Calculated properties

Within DFT-LDA, ScIn$_2$GaO$_6$ in #146 is found to have an a of 5.288 angstrom, a cell length c of 14.09 angstrom, a crystal density of 6.430 g/cm^3, an avg. NN distance r$_{NN}$ of 2.014 angstrom, a shortest In nearest-neighbour distance of 2.091 angstrom and a distance from indium to the furthest atom in its first coordination sphere of 2.258 angstrom.
SrC$_2$N$_2$S$_2$ in #15 (under biaxial strain of -1% in the (001) plane) was studied in HSE06@PBE, where its theoretical min. direct gap equals 5.066 eV.
Within GGA-PBEsol, ZrO$_2$ in #29 is found to have a crystal density of 6.079 g/cm^3, an avg. NN distance r$_{NN}$ of 2.065 angstrom, an a of 5.258 angstrom, a cell parameter along the b axis of 5.050 angstrom, a cell length c of 5.071 angstrom and a minimum pair distance r$_{min}$ around Zr sites of 2.035 angstrom. Experimentally, it has a = 5.26, b = 5.068, c = 5.077 Å (diffraction, on the paper's own axes). Experimentally, ZrO2 (monoclinic, P21/c) has a density of 5.82 g/cm³.
Within optB88-vdW, WSTe in #187 (remark: doubtful: the gap is so narrow that the bands may be crossed or inverted) is found to have a theoretical min. direct gap of 0.169 eV.
Within GGA-PBE, ordered GeS$_{0.25}$Se$_{0.25}$Te$_{0.5}$ in #10 is found to have a theoretical VBM–CBM gap of 0.2 eV.
HfWN$_2$ in #187 was studied in GGA-PBE, where its ΔE$_f$ equals -1.0 eV atom⁻¹.
Within GGA-PBEsol, wurtzite AlAs is found to have a second-order elastic constant C$_{33}$ of 146.6 GPa and a second-order elastic constant C$_{44}$ of 30.85 GPa.
Within PET-OMAD-S (machine-learned potential), Hf$_2$Nb$_3$N$_5$ in #166 is found to have a second-order elastic constant C$_{44}$ of 206.1 GPa, a ν$_H$ of 0.273, a v$_L$ (polycrystal) of 6.664 km/s, a polycrystalline transverse sound velocity of 3.722 km/s and a Debye temperature derived from elastic moduli of 557.8 K.